## TaVSi (P4/nmm)
DFT (r2SCAN) results
volume: 14.5 Å³ per atom

## hexagonal CoPaGeH2 (P-6m2, No. 187)
r²SCAN+rVV10 results
volume: 11.4 Å³ per atom

## orthorhombic VMn2O4 (Cmc21, No. 36)
DFT (r2SCAN) results
volume: 10.0 Å³ per atom

## orthorhombic VKOF3 (Amm2, No. 38)
r²SCAN+rVV10 results
volume: 14.8 Å³ per atom

## orthorhombic VOF (Pca21, No. 29)
DFT (r2SCAN) results
volume: 10.7 Å³ per atom

## orthorhombic AlAuMg (Pnma, No. 62)
DFT (r2SCAN) results
volume: 18.0 Å³ per atom

## tetragonal TiCu4S4 (I-42m, No. 121)
hybrid DFT (HSE06) results
volume: 17.7 Å³ per atom

## orthorhombic GaYBa2Po5 (Cmc21, No. 36)
DFT (r2SCAN) results
volume: 38.8 Å³ per atom

## monoclinic CaB2O4 (C2, No. 5), spin polarisation off
DFT (r2SCAN) results
volume: 9.0 Å³ per atom
measured: CaB2O4 (Pccn): volume 10.35 Å³/atom (diffraction)

## PtPoO4 (P21212)
r²SCAN+rVV10 results
volume: 12.8 Å³ per atom

## rhombohedral Mo2Rb3F9 (R3m, No. 160)
r²SCAN+U results
volume: 17.6 Å³ per atom

## tetragonal MgCu2O4 (I41/a, No. 88)
DFT (LDA) results
volume: 9.2 Å³ per atom

## hexagonal GdO3H3
r²SCAN+rVV10 results
volume: 8.8 Å³ per atom
measured: volume 9.00 Å³/atom (diffraction)

## triclinic Pt4RbP (P-1, No. 2)
DFT (r2SCAN) results
volume: 27.0 Å³ per atom

## KMgBi (P4/nmm)
DFT (r2SCAN) results
volume: 33.6 Å³ per atom

## rhombohedral KFeC3N3 (R3m, No. 160)
DFT (r2SCAN) results
volume: 15.4 Å³ per atom

## Sr3MnN3 (P63/m)
DFT (r2SCAN) results
volume: 19.0 Å³ per atom

## CsKZrF6 (P3m1)
DFT (r2SCAN) results
volume: 18.1 Å³ per atom

## Re2Rh2Ir (R3m)
DFT (r2SCAN) results
volume: 14.2 Å³ per atom

## monoclinic Ni2Na2O4I (P2/m, No. 10)
DFT (r2SCAN) results
volume: 14.7 Å³ per atom

## orthorhombic AgTlOF2 (Pnma, No. 62)
DFT-PBE results
volume: 15.7 Å³ per atom

## triclinic B2O3 (P1, No. 1)
r²SCAN0 results
volume: 7.2 Å³ per atom
measured: B2O3 (P3121): volume 9.05 Å³/atom (diffraction)

## TlPb2TaSe5 (I4/mcm)
DFT (r2SCAN) results
volume: 28.8 Å³ per atom

## orthorhombic Ga2NiEu (Cmcm, No. 63)
DFT (r2SCAN) results
volume: 18.8 Å³ per atom

## tetragonal PtBi2O2 (I4/mmm, No. 139)
r²SCAN+rVV10 results
volume: 17.1 Å³ per atom

## monoclinic Co2NiLi3O6 (C2/m, No. 12)
r²SCAN+U results
volume: 8.1 Å³ per atom

## FeSbOF6 (Ima2)
r²SCAN+U results
volume: 15.8 Å³ per atom

## Ta5As4 (I4/m)
DFT-PBE results
volume: 18.7 Å³ per atom
measured: volume 18.29 Å³/atom (diffraction)

## cubic NbKF6 (Fm-3m, No. 225)
DFT (r2SCAN) results
volume: 23.5 Å³ per atom
measured: NbKF6 (P-4c2): volume 16.85 Å³/atom (diffraction)

## tetragonal Be2SiC2 (P-4m2, No. 115)
DFT (r2SCAN) results
volume: 8.2 Å³ per atom

## Cs2CeCl6 (Fm-3m)
DFT-PBE results
volume: 36.8 Å³ per atom
measured: Cs2CeCl6 (P-3m1): volume 32.48 Å³/atom (diffraction)

## orthorhombic RuSc3C4 (Immm, No. 71)
DFT-PBE results
volume: 11.6 Å³ per atom
measured: volume 11.51 Å³/atom (293 K, diffraction)